Calculated properties

Compound, Space group, Case, Functional, Result, lab value
C6H4F8N2O6, "P-1, No. 2", -, r²SCAN+D3(BJ), lattice constant a 4.975 Å; lattice constant b 6.388 Å; lattice constant c 8.836 Å; density 2.135 g/cm³; mean distance to the nearest neighbour 1.260 Å, -
HfZr6N7, "R-3m, No. 166", at p = 9 GPa, DFT-r2SCAN, lattice constant a 3.198 Å; lattice constant c 55.07 Å; density 8.414 g/cm³; mean distance to the nearest neighbour 2.257 Å; shortest distance from Hf to its first shell of neighbours 2.226 Å; longest distance from Hf to its first shell of neighbours 2.226 Å, -
B2 SrO, -, -, DFT-r2SCAN, lattice constant a 3.110 Å; density 5.718 g/cm³; mean distance to the nearest neighbour 2.694 Å, "SrO (rock-salt, Fm-3m): density 5.1 g/cm³"
orthorhombic BaCu2Se2, -, -1.5% biaxial strain parallel to (001), DFT-r2SCAN, lattice constant a 9.445 Å; lattice constant b 4.135 Å; lattice constant c 10.90 Å; density 6.592 g/cm³; mean distance to the nearest neighbour 2.609 Å; shortest distance from Ba to its first shell of neighbours 3.223 Å, "BaCu2Se2 (Pnma): a = 9.595, b = 4.208, c = 10.773 Å (diffraction, on the paper's own axes)"
C10H11NTe, "P-1, No. 2", -, r²SCAN+D3(BJ), lattice constant a 7.459 Å; lattice constant b 8.421 Å; lattice constant c 9.082 Å; density 1.890 g/cm³; mean distance to the nearest neighbour 1.170 Å; shortest distance from C to its first shell of neighbours 1.070 Å, "a = 7.886, b = 8.385, c = 9.336 Å (single crystal, 294 K, single-crystal X-ray diffraction, on the paper's own axes)"
NaLiV2Se3S, "C2/m, No. 12", +3% biaxial strain parallel to (001), DFT-HSE06, lattice constant a 29.15 Å; lattice constant b 3.462 Å; lattice constant c 5.758 Å; density 4.692 g/cm³; mean distance to the nearest neighbour 2.519 Å; shortest distance from V to its first shell of neighbours 2.360 Å, -
RhCo3Al4, P4/mmm, +0.75% uniaxial strain along [001], DFT-r2SCAN, lattice constant a 2.862 Å; lattice constant c 11.52 Å; density 6.822 g/cm³; mean distance to the nearest neighbour 2.471 Å; shortest distance from Rh to its first shell of neighbours 2.552 Å; longest distance from Rh to its first shell of neighbours 2.948 Å, -
La4RhAg2In, R-3m, +1% biaxial strain in the (0001) plane, DFT-r2SCAN, lattice constant a 5.443 Å; lattice constant c 25.64 Å; density 7.490 g/cm³; mean distance to the nearest neighbour 3.095 Å; shortest distance from Ag to its first shell of neighbours 3.161 Å; longest distance from Ag to its first shell of neighbours 4.012 Å, -
In3BSb4, "R-3m, No. 166", at p = 6 GPa, DFT-PBEsol, lattice constant a 3.697 Å; lattice constant c 45.20 Å; density 7.843 g/cm³; mean distance to the nearest neighbour 2.782 Å; mean distance from the Sb site to its first shell of neighbours 2.801 Å, -
SmFeGe, P4/nmm, -, DFT-PBEsol, lattice constant a 4.086 Å; lattice constant c 6.703 Å; density 8.274 g/cm³; mean distance to the nearest neighbour 2.570 Å, -
Ta8Nb3, "C2/m, No. 12", -, DFT-r2SCAN, lattice constant a 15.54 Å; lattice constant b 4.662 Å; lattice constant c 5.489 Å; density 14.42 g/cm³; mean distance to the nearest neighbour 2.839 Å; β of the conventional cell 90.20 °, -
NaHSe, "P2_1/m, No. 11", -, DFT-PBEsol, lattice constant a 3.948 Å; lattice constant b 4.754 Å; lattice constant c 6.089 Å; density 3.033 g/cm³; mean distance to the nearest neighbour 1.879 Å; β of the conventional cell 99.42 °, -
Nb4Al, "Fmmm, No. 69", -, DFT-r2SCAN, lattice constant a 3.405 Å; lattice constant b 4.439 Å; lattice constant c 23.18 Å; density 7.557 g/cm³; mean distance to the nearest neighbour 2.793 Å; shortest distance from Nb to its first shell of neighbours 2.790 Å, -
ZrMo3Se2Te6, "P3m1, No. 156", -, r²SCAN+rVV10, lattice constant a 3.578 Å; lattice constant c 27.77 Å; density 7.024 g/cm³; mean distance to the nearest neighbour 2.705 Å, -
PbSnO3, "R-3, No. 148", +3% uniaxial strain parallel to [1-100], DFT-r2SCAN, lattice constant a 5.559 Å; lattice constant c 19.55 Å; density 7.265 g/cm³; mean distance to the nearest neighbour 2.110 Å; shortest distance from Pb to its first shell of neighbours 2.271 Å; longest distance from Pb to its first shell of neighbours 2.291 Å, unstrained PbSnO3 (phase not stated): density 8.1 g/cm³
HfTiS4, "C2/m, No. 12", -, r²SCAN+D3(BJ), lattice constant a 13.05 Å; lattice constant b 3.520 Å; lattice constant c 6.091 Å; density 4.754 g/cm³; mean distance to the nearest neighbour 2.451 Å; β of the conventional cell 117.7 °, -
PuGa, I4/mmm, +1.5% uniaxial strain along [110], DFT-PBEsol, lattice constant a 6.238 Å; lattice constant c 8.382 Å; density 12.78 g/cm³; mean distance to the nearest neighbour 2.842 Å; shortest distance from Ga to its first shell of neighbours 2.637 Å; longest distance from Ga to its first shell of neighbours 2.637 Å, -
NbVRu3Si2, R3m, -, DFT-r2SCAN, lattice constant a 4.158 Å; lattice constant c 20.43 Å; density 8.193 g/cm³; mean distance to the nearest neighbour 2.519 Å; shortest distance from V to its first shell of neighbours 2.491 Å; longest distance from V to its first shell of neighbours 3.068 Å, -
stannite Cu2CdSnTe4, -, -, DFT-r2SCAN, lattice constant a 6.255 Å; lattice constant c 12.37 Å; density 5.961 g/cm³; mean distance to the nearest neighbour 2.644 Å, "a = 6.2 Å, density 6.127 g/cm³ (stannite, 300 K, X-ray)"
B19 MoPt, -, -, DFT-r2SCAN, lattice constant a 4.481 Å; lattice constant b 2.732 Å; lattice constant c 4.956 Å; density 15.93 g/cm³; mean distance to the nearest neighbour 2.732 Å, "a = 4.475, b = 2.729, c = 4.914 Å (on the paper's own axes); MoPt (phase not stated): density 15.7 g/cm³ (approximate)"
V3Nb3Ge2Si, P-62m, at 20 GPa, DFT-PBEsol, lattice constant a 6.607 Å; lattice constant c 3.248 Å; density 8.181 g/cm³; mean distance to the nearest neighbour 2.460 Å; shortest distance from V to its first shell of neighbours 2.340 Å; longest distance from V to its first shell of neighbours 2.918 Å, -
rock-salt InAs, -, at p = 2 GPa, DFT-r2SCAN, lattice constant a 5.637 Å; density 7.036 g/cm³; mean distance to the nearest neighbour 2.819 Å; shortest distance from As to its first shell of neighbours 2.819 Å; longest distance from As to its first shell of neighbours 2.819 Å; change in volume -2.579 %, InAs (F-43m) at ambient pressure: density 5.66 g/cm³ (300 K)
Zr3Sc3Rh4In6, Amm2, at 8 GPa, DFT-r2SCAN, lattice constant a 6.469 Å; lattice constant b 12.67 Å; lattice constant c 7.317 Å; density 8.355 g/cm³; mean distance to the nearest neighbour 2.779 Å; shortest distance from Sc to its first shell of neighbours 2.719 Å, -
Ta2WMoSe8, "P-6m2, No. 187", -, r²SCAN+D3(BJ), lattice constant a 3.377 Å; lattice constant c 25.92 Å; density 8.261 g/cm³; mean distance to the nearest neighbour 2.560 Å, -